- NiRh5 (No. 123): r2SCAN+rVV10 volume 13.1 A^3/atom
- PdV2 (No. 69): PBEsol volume 13.5 A^3/atom
- ordered InP0.2Sb0.8 (No. 82): vdW-DF-cx volume 33.3 A^3/atom
- ZrHfMo (I4mm): MACE-MPA-0 (machine-learned potential) volume 20.3 A^3/atom
- O3Rb2Te (No. 150), under biaxial strain of -1.5% in the (0001) plane: HISS volume 22.5 A^3/atom; vs experimental value: unstrained O3Rb2Te (C2/m): volume = 22.73 Å³/atom (diffraction)
- Al2Fe7 (No. 164): PET-OMat-S (machine-learned potential) volume 11.8 A^3/atom
- AgAl2YZn (No. 107): r2SCAN volume 19.1 A^3/atom
- Ni5PdTi2 (No. 21): EAM (force field) volume 13.0 A^3/atom
- CuPt2W (No. 123), under biaxial strain of +0.75% in the (100) plane: HISS+SOC volume 14.4 A^3/atom
- Cl6Cs2Zr (No. 164): HSE12+SOC volume 32.7 A^3/atom; vs experimental value: Cl6Cs2Zr (Fm-3m): volume = 31.50 Å³/atom (diffraction)
- BaZn2Sn3 (P6/mmm): optB88-vdW volume 28.0 A^3/atom
- ScAlN2 (P4/mmm), at 4.5 GPa: r2SCAN volume 9.9 A^3/atom
- Pt5GaP (P4/mmm), -1.5% uniaxial strain along [110]: r2SCAN volume 15.0 A^3/atom
- AgAu2Sn2 (No. 164): optB88-vdW volume 23.9 A^3/atom
- AlMn2Mo (No. 225), under biaxial strain of -3% in the (001) plane: LAK (remark: doubtful) volume 15.1 A^3/atom
- β-Lu2O7Si2: PBEsol+D3(BJ) volume 12.4 A^3/atom; vs experimental value: volume = 12.51 Å³/atom (293 K, diffraction)
- AgAuMgTi (No. 216): PET-MAD-S 1.6 (machine-learned potential) volume 17.3 A^3/atom
- AsBiSb2Sc4 (No. 10), under biaxial strain of -2.4% in the (001) plane: r2SCAN volume 23.9 A^3/atom
- Cd2HgS3 (No. 36): N12 volume 25.1 A^3/atom
- AgCaGaZn (No. 216): PBEsol volume 18.7 A^3/atom
- Hf2Ru (No. 164): PBEsol volume 17.8 A^3/atom
- GaIn3S2Se2 (No. 160), under biaxial strain of +1% in the (0001) plane: PBEsol+D3 volume 25.7 A^3/atom
- Al3Ni2Pt (No. 123): MS2 volume 12.5 A^3/atom
- Nb3V2Cr (P2/m): vdW-DF2 volume 16.4 A^3/atom